Computed values

LaCeTe6, freestanding sheet, under an in-plane biaxial strain of -1% by PBEsol (remark: doubtful) => magnetic moment per atom 0.1 Bohr magnetons per atom
trigonal ordered Sc0.5Al0.5N [P3m1, trigonal] by PET-OMat-S+D3(BJ) (machine-learned potential) => V/N 12 A^3/atom
rhombohedral ordered Ge0.25Si0.75 [R3m, rhombohedral], (0001) biaxial strain, ε = +2.4% by RPBE => computed lowest direct bandgap 0.614 eV
ordered VSe1.5S0.5, freestanding sheet by LDA => DOS near E_F (about ±0.2 eV) 0.696 states/eV per atom, spin polarization ratio near the Fermi energy -19.12 %, largest local magnetic moment (spin contribution) 0.470 μ_B
tetragonal tricadmium silicate [P4/nmm, tetragonal], under biaxial strain of +1% in the (001) plane, other dimensions fixed by PBEsol (remark: doubtful) => m_h* (harmonic average over directions) 1.163 m0
monoclinic HfGeSi2O8 [C2, monoclinic] by HSE06@PBE => computed energy gap 6.3 eV
rhombohedral sodium bismuth sulfide [R-3m, rhombohedral] by PBEsol (remark: without LO-TO splitting) => ω_max(Γ) 252 cm^-1
CdZn3O4 [Pm], +1% uniaxial strain along [010] by HSE06@PBE => computed lowest direct bandgap 1.967 eV; vs measured: CdZn3O4 (alloy, P63mc): band gap 2.46 eV (film, near-band-edge luminescence)
orthorhombic Mg3SeTe2 [Imm2, orthorhombic], uniaxial [100] strain of +1.5% by PET-MAD-S 1.6 (machine-learned potential) => total energy per atom referenced to zero strain 0.754 meV atom⁻¹, uniaxial tensile stress (negative in compression) 0.526 GPa
InAlCO [P3m1], -1.2% biaxial strain in the (0001) plane by LAK (remark: doubtful: the average over energy may be far from the value at the Fermi level itself, and can even change the other way) => DOS near E_F (about ±0.2 eV) 0.084 states/eV per atom
Cs3Ca2Cl7 [I4/mmm] by PBEsol => V/N 33 A^3/atom
orthorhombic AgNiRu [Fmm2, orthorhombic], cell parameters taken from RuNiCu by PBE => mean nearest-neighbour (NN) spacing 2.439 Å, mean bond length between the Ag site and its 14 nearest neighbours 2.751 Å
trigonal Au3CsO2 [P-3m1, trigonal] by PBEsol => mass per unit volume 8.233 g/cc, mean nearest-neighbour (NN) spacing 2.307 Å, lattice constant a 5.927 Å, lattice parameter c 5.010 Å, mean bond length between the O site and its 3 nearest neighbours 2.027 Å
trigonal Al2LuYO6 [P-3m1, trigonal], (10-10) biaxial strain, ε = -2% by MACE-MPA-0 (machine-learned potential) => total energy per atom referenced to zero strain 7.839 meV atom⁻¹, average in-plane normal stress (+ tensile, − compressive) -5.387 GPa
orthorhombic NbBiPb2O6 [Amm2, orthorhombic] by r2SCAN => V/N 17 A^3/atom
rhombohedral CeC3O6H3 [R3m, rhombohedral] by PBEsol => lattice constant a 10.65 Å, lattice parameter c 4.050 Å, mass per unit volume 3.445 g/cc, mean nearest-neighbour (NN) spacing 1.288 Å, minimum distance from C to its nearest neighbors 1.113 Å, maximum distance from C to its first-shell neighbors 1.113 Å; vs measured: a = 10.706, c = 4.12 Å (296 K, diffraction)
SnSSe [P3m1], P3m1 order with 40% unlike pairs by rev-vdW-DF2 => computed energy gap 0.7 eV; vs measured: SnSSe (alloy, P-3m1): band gap 1.59 eV (nanostructure, diffuse reflectance)
BaRbFe4As4 [Cmmm] by SevenNet-l3i5 (machine-learned potential) => lowest zone-center optical phonon frequency (negative if imaginary) 72.74 cm^-1
rock-salt yttrium antimonide [Fm-3m, cubic], 1.5 GPa by LDA => DOS near E_F (about ±0.2 eV) 0.148 states/eV per atom
monoclinic indium disilicate [C2/m, monoclinic], cell parameters taken from In2Ge2O7 by PBEsol => mean nearest-neighbour (NN) spacing 1.758 Å, mean bond length between the Si site and its 4 nearest neighbours 1.664 Å
cubic AuCa2As [Fm-3m, cubic] by PBEsol => V/N 23 A^3/atom
ZnGeCl6, freestanding sheet by LDA => computed lowest direct bandgap 2.533 eV
W2HfS6 [P3m1] by PBE+D3(BJ) => mass per unit volume 7.404 g/cc, mean nearest-neighbour (NN) spacing 2.451 Å, lattice constant a 3.264 Å, lattice parameter c 17.95 Å, mean bond length between the Hf site and its 6 nearest neighbours 2.493 Å
orthorhombic Hf2Ca2SiCl5 [Immm, orthorhombic], cell parameters taken from Sr2Hf2SiCl5 by vdW-DF2 (remark: doubtful) => DOS near E_F (about ±0.2 eV) 0.337 states/eV per atom